Calculated properties

| Crystal | Space group | Case | Method | Cell volume per atom [Å³ per atom] | experiment |
|---|---|---|---|---|---|
| ScLuO3 | R3m | - | PBEsol | 13.0 | - |
| C8H7BrO2 | P-1 | P = 6 GPa | HSE06+D3(BJ) | 8.3 | C8H7BrO2 (P-1) at ambient pressure: volume = 10.70 Å³/atom (173 K, diffraction) |
| Cs4Se2TeS3 | Cc | ordering with P1 symmetry, 38% of pairs unlike | HSE06 | 39.3 | - |
| NiCoNb | Cmcm | - | LDA | 12.3 | - |
| Na2LaSbSe4 | P2/m | - | HSE06 | 27.2 | - |
| Ti4CN3 | Cmmm | - | PBEsol | 9.4 | - |
| Al2InB2As5 | C2 | ordering with Cm symmetry, 53% of pairs unlike | r2SCAN | 19.8 | - |
| ZnHg2Se3 | P-3m1 | - | LDA | 20.8 | - |